Computed values

Q: What does DFT-PBEsol give for SbTiNbO6 (P-1, #2)?
A: The theoretical Eg is 2.3 eV.

Q: What does revPBE give for the titanium molybdenum carbide TiMoC (P3m1, #156) ((10-10)-plane biaxial strain: +2.4%)?
A: The theoretical Eg is 0.0 eV.

Task: estimate the HSE06@PBE result for PbHfO2S (P4/mmm).
Answer: theoretical Eg 2.0 eV

Q: What does PBE+D3(BJ) give for Mo2S3Se (P3m1)?
A: The theoretical Eg is 0.7 eV.
Experimentally, Mo2S3Se (alloy, P63/mmc) has an optical gap of 1.79 eV (1 layer, photoluminescence).

Task: estimate the PBE0@PBE result for Li2GaAlO4 (C2/m) (+2% biaxial strain in the (001) plane, other dimensions held).
Answer: theoretical Eg 6.7 eV

Task: estimate the DFT-HSE06 result for a freestanding sheet of BiSb3Se2Te4 (+0.8% in-plane uniaxial strain perpendicular to the shortest lattice vector).
Answer: theoretical Eg 1.0 eV

Q: What does PBE+D3(BJ) give for a freestanding sheet of In2STe2?
A: The theoretical Eg is 0.0 eV.

Task: estimate the PBE0@PBE result for HfZr3O8 (Pmm2) (+1.5% biaxial strain in the (010) plane).
Answer: theoretical Eg 6.9 eV

Task: estimate the HSE06+D3(BJ)-ATM result for ordered Mg0.5Zn0.5O (P3m1, #156) (at p = 10 GPa).
Answer: theoretical Eg 3.7 eV
When Mg0.5Zn0.5O (alloy) is measured, the band gap is 4.5 eV (film).

Q: What does DFT-PBE give for the lithium mercury oxide LiHg3O2 (R-3m, #166)?
A: The theoretical Eg is 0.0 eV.

Q: What does DFT (LDA) give for Ge2SiN4 (Cc, #9) ((100)-plane biaxial strain: +3%)?
A: The theoretical Eg is 2.1 eV.

Task: estimate the PBE+D4 result for Na3As-type rubidium arsenide ((0001)-plane biaxial strain: -1%).
Answer: theoretical Eg 0.0 eV

Q: What does DFT-r2SCAN give for Si2N2O (disilicon dinitride oxide) (Cmc2_1, #36) ([010] axis strained by +2.4%, remaining dimensions unchanged)?
A: The theoretical Eg is 5.3 eV.

Q: What does DFT-r2SCAN give for TiSi (titanium monosilicide) (Cmmm, #65) ((010)-plane biaxial strain: +1.5%)?
A: The theoretical Eg is 0.0 eV.
In the lab, unstrained TiSi (Pnma) shows a band gap of 0 eV (metallic, no gap).

Q: What does revTPSS give for the Ta-W-Co compound TaWCo6 (Fm-3m, #225)?
A: The theoretical Eg is 0.0 eV.

Q: What does optB86b-vdW give for rutile nickel fluoride (P4_2/mnm, #136) ((001)-plane biaxial strain: +1.6%)?
A: The theoretical Eg is 1.2 eV.
Measurements on unstrained NiF2 (P42/mnm) find a band gap of 9.0 eV.

Task: estimate the DFT-r2SCAN result for the Na-Sn compound NaSn3 (Pm-3m, #221) ([001] axis strained by +2.4%, remaining dimensions unchanged).
Answer: theoretical Eg 0.0 eV

Q: What does HSE06@PBE give for the tin cadmium selenide SnCdSe2 (R3m, #160)?
A: The theoretical Eg is 1.1 eV.

Task: estimate the HSE06@PBE result for InB5N6 (Amm2).
Answer: theoretical Eg 2.0 eV

Task: estimate the revPBE+D3(BJ) result for Ba2SbI (P4/mmm) (+1.6% biaxial strain in the (001) plane).
Answer: theoretical Eg 0.0 eV

Q: What does HSE03 give for ordered CoW0.5Mo0.5O4 (P2, #3)?
A: The theoretical Eg is 2.3 eV.

Task: estimate the DFT-PBEsol result for the rubidium bismuth copper chloride Rb2BiCuCl6 (Fm-3m, #225).
Answer: theoretical Eg 0.9 eV

Task: estimate the DFT-PBEsol result for the zirconium nitride Zr2N (P4_2/mnm, #136) ([001] axis strained by +3.6%, remaining dimensions unchanged).
Answer: theoretical Eg 0.0 eV

Task: estimate the LAK result for InGaAlSb3 (P1) (Cm order with 71% unlike pairs).
Answer: theoretical Eg 0.9 eV

Q: What does TPSS give for the Mn-Fe-Pt-Ni compound MnFePtNi (Pmmm, #47) (+1.5% [100] uniaxial strain)?
A: The theoretical Eg is 0.0 eV.

Task: estimate the r²SCAN+rVV10 result for TaNb2C3 (Immm).
Answer: theoretical Eg 0.0 eV

Q: What does DFT-HSE06 give for ordered Mg0.5Zn0.5GeO3 (R3, #146) (at the lattice parameters of MgZnSn2O6)?
A: The theoretical Eg is 3.5 eV.

Task: estimate the DFT-PBEsol result for the tantalum niobium vanadium nitride TaNb3VN5 (R3m, #160) (at p = 4 GPa).
Answer: theoretical Eg 0.0 eV

Task: estimate the HSE06@PBE result for Sb2OS2 (P4/nmm).
Answer: theoretical Eg 0.4 eV

Q: What does HSE06@PBE give for epsilon-GaTe (P-6m2)?
A: The theoretical Eg is 0.7 eV.
As measured, GaTe (layered, C2/m) has a band gap of 1.66 eV (300 K).

Task: estimate the PBEsol+D3 result for ordered Sn0.5Si0.5Se2 (C2, #5).
Answer: theoretical Eg 0.9 eV

Task: estimate the PBE0@PBE result for the aluminum zirconium oxide Al2ZrO5 (Cmcm, #63) (+3.38% shear, axes [100] and [001]).
Answer: theoretical Eg 7.5 eV